Calculated properties

[PBE+D3(BJ)] trigonal SnTaSe4 (P-3m1): volumetric mass density = 7.457 g/cm^3, mean distance to the closest neighbouring atom = 2.678 Å, lattice parameter a = 3.583 Å, unit cell dimension c = 24.65 Å, mean Ta-site bond distance (CN = 6) = 2.633 Å
[rev-vdW-DF2] trigonal ReSn2S3Se3 (P3m1): volumetric mass density = 6.119 g/cm^3, mean distance to the closest neighbouring atom = 2.583 Å, lattice parameter a = 3.680 Å, unit cell dimension c = 17.51 Å, mean Re-site bond distance (CN = 6) = 2.496 Å
[DFT-r2SCAN] orthorhombic Rb6SbPTe8 (Amm2): volumetric mass density = 4.054 g/cm^3, mean distance to the closest neighbouring atom = 2.975 Å, lattice parameter a = 13.20 Å, lattice constant b = 11.79 Å, unit cell dimension c = 8.880 Å, d_avg (Rb site to first-shell neighbours) = 4.172 Å
[DFT-PBEsol] bcc Ni: volumetric mass density = 9.320 g/cm^3, mean distance to the closest neighbouring atom = 2.386 Å, lattice parameter a = 2.755 Å, smallest separation between any nickel atom and another atom = 2.386 Å [expt.: Ni (Fm-3m): density = 8.902 g/cm³ (at STP); Ni (Im-3m): a = 2.82 Å (film, 3.5 nm, grazing-angle XRD)]
[DFT-PBEsol] tetragonal ScVZn2 (P4/mmm): volumetric mass density = 5.992 g/cm^3, mean distance to the closest neighbouring atom = 2.689 Å, lattice parameter a = 3.225 Å, unit cell dimension c = 6.039 Å, mean Zn-site bond distance (CN = 13) = 2.882 Å
[DFT-r2SCAN] tetragonal BaSr2Ge3O9 (P4/mmm): volumetric mass density = 6.560 g/cm^3, mean distance to the closest neighbouring atom = 2.072 Å, lattice parameter a = 3.847 Å, unit cell dimension c = 11.54 Å, mean Ge-site bond distance (CN = 6) = 1.923 Å
[DFT-PBEsol] tetragonal NaPdCdGa2 (P4/nmm): volumetric mass density = 6.147 g/cm^3, mean distance to the closest neighbouring atom = 2.672 Å, lattice parameter a = 4.547 Å, unit cell dimension c = 9.963 Å, mean Na-site bond distance (CN = 17) = 3.403 Å
[DFT-PBEsol] rhombohedral Mg5S3SeTe (R3m): volumetric mass density = 2.799 g/cm^3, mean distance to the closest neighbouring atom = 2.498 Å, lattice parameter a = 4.135 Å, unit cell dimension c = 50.98 Å, mean Mg-site bond distance (CN = 4) = 2.543 Å
[DFT-PBE] TiTaNbCo9 (Amm2), +2% uniaxial strain along [100] (remark: doubtful: the cells may be in different spin or electronic states, so their differences needn't come from the stated change): volumetric mass density = 9.831 g/cm^3, ⟨ε_⊥⟩ = -0.471 %
[DFT-PBEsol] trigonal Hf2ZrO6 (P-3m1): volumetric mass density = 9.352 g/cm^3, mean distance to the closest neighbouring atom = 2.183 Å, lattice parameter a = 3.571 Å, unit cell dimension c = 8.749 Å, mean Zr-site bond distance (CN = 8) = 2.192 Å
[DFT-PBEsol] tetragonal Ba2FeMoO6 (P4/mmm), ordered, space group P4/mmm, 67% unlike pairs: volumetric mass density = 6.692 g/cm^3, mean distance to the closest neighbouring atom = 2.128 Å
[DFT-r2SCAN] HfTa2N3 (P2/m): volumetric mass density = 14.75 g/cm^3, mean distance to the closest neighbouring atom = 2.199 Å, lattice parameter a = 5.468 Å, lattice constant b = 3.133 Å, unit cell dimension c = 7.657 Å, β (conventional cell) = 90.23 deg